Simulation summary

Calculations on CuAu-I ordered InGaAs2 (3 GPa) with PET-MAD-S 1.6 (machine-learned potential) yield a lowest zone-center optical phonon frequency (negative if imaginary) of 61.33 cm^-1.

Measurements on CsO3Cl (R3m) find a refractive index of 1.587 (powder, at 589 nm, in the basal plane, grain immersion in white light). With DFT (PBEsol), we obtain for CsO3Cl (space group #11) a lowest zone-center optical phonon frequency (negative if imaginary) of 28.85 cm^-1, an ε_∞ (isotropic average) of 2.318 and a long-wavelength index of refraction (isotropic average) of 1.522.

With DFT (PBEsol), we obtain for InAlSb2 (space group #31) (biaxial ε_∥ = +1.5%, (100) plane) a lowest zone-center optical phonon frequency (negative if imaginary) of 28.35 cm^-1.

Calculations on Si3GeSn2 (space group #44) with DFT (LDA) yield a lowest zone-center optical phonon frequency (negative if imaginary) of 53.70 cm^-1.

Calculations on NaCuH2Se2 (space group #5) with DFT (PBEsol) yield a lowest zone-center optical phonon frequency (negative if imaginary) of 61.02 cm^-1 and an ε_∞ (isotropic average) of 4.238.

Calculations on In6P4SbAs (space group #8) with PET-OMAD-S+D3(BJ) (machine-learned potential) yield a lowest zone-center optical phonon frequency (negative if imaginary) of 42.69 cm^-1.

Calculations on Zr2I3Br3 (space group Pm) with PET-OMat-S+D3(BJ) (machine-learned potential) yield a lowest zone-center optical phonon frequency (negative if imaginary) of 46.72 cm^-1.

With MACE-MPA-0 (machine-learned potential), we obtain for CoZn2Te3 (space group #44) a lowest zone-center optical phonon frequency (negative if imaginary) of 51.97 cm^-1.